Simulation summary

Crystal; Space group; System; Functional; Volume [A^3/atom]; lab value
Ge2MgSc; No. 123; -; r²SCAN+D3(BJ)-ATM; 18.1; -
hexagonal hafnium diboride; -; -; TPSS; 9.8; volume 9.90 Å³/atom (diffraction)
Cu2P; No. 225; -; PET-OMAD-S (machine-learned potential); 13.2; -
chalcopyrite magnesium germanium diphosphide; -; -; LDA; 21.9; -
BeHMgP; No. 156; -; r2SCAN; 12.1; -
dipotassium disulfide (KS); No. 71; -; TM; 31.8; -
cesium hexabromotungstate(V) (CsWBr6); No. 166; +4.5% biaxial strain in the (0001) plane; PBEsol; 35.6; -
Ge3O8Si; No. 12; -; PET-OMAD-S (machine-learned potential); 9.0; -